At the HISS level, the (010) surface of MoCoGe4 [Pmc21] (16.1 Å film) (remark: doubtful: the cells may differ in a second way, such as a distortion that only some of them made, so their differences needn't come from the stated change) shows a work function of 4.4 eV.

At the r2SCAN level, the (10-10) surface of C14 Laves phase ScTc2 [P63/mmc] (4.5 Å film) shows a work function of 3.7 eV.

According to rVV10, a free-standing 2D crystal of F<sub>6</sub>MoZn [C2/m] (1 layer) has a largest spin moment on one atom of 1.248 μB.

At the AM05 level, Heusler InMnNi<sub>2</sub> shows a density of states within about 0.2 eV of the Fermi level of 0.681 states/eV per atom, a mean Fermi velocity of 4.584 10⁵ m/s, a spin polarisation near the Fermi level of -32.60 % and a largest spin moment on one atom of 3.527 μB. Experimentally, it has an ordered moment of 3.7 μB (for Mn, 15 K, XMCD).